{"formula": "gray tin (Sn)", "xc": "DFT-PBE", "volume [Å³ per atom]": 37.3, "experimental value": "volume 34.19 Å³/atom (diffraction)"}
{"formula": "HfZrV2O8 (hafnium zirconium vanadium oxide)", "sg": "P422", "xc": "DFT-PBE", "remark": "doubtful: it includes the strain energy of another functional's geometry", "energy of formation [eV per atom]": -2.87}
{"formula": "cuprite Cu2O", "xc": "SevenNet-l3i5 (machine-learned potential)", "elastic constant C11 [GPa]": 105.6, "elastic constant C12 [GPa]": 101.6, "elastic constant C44 [GPa]": -5.75, "experimental value": "C11 121 GPa (cuprite, simple cubic, quoted earlier experiment), C12 105 GPa (cuprite, simple cubic, quoted earlier experiment), C44 13.6 GPa (cuprite, 293 K)"}
{"formula": "PtSb (platinum antimonide)", "sg": "Fm-3m", "xc": "DFT-r2SCAN", "density [g/cm³]": 12.64, "mean distance to the nearest neighbour [Å]": 2.751, "lattice constant a [Å]": 5.502, "shortest distance from Pt to another atom [Å]": 2.751}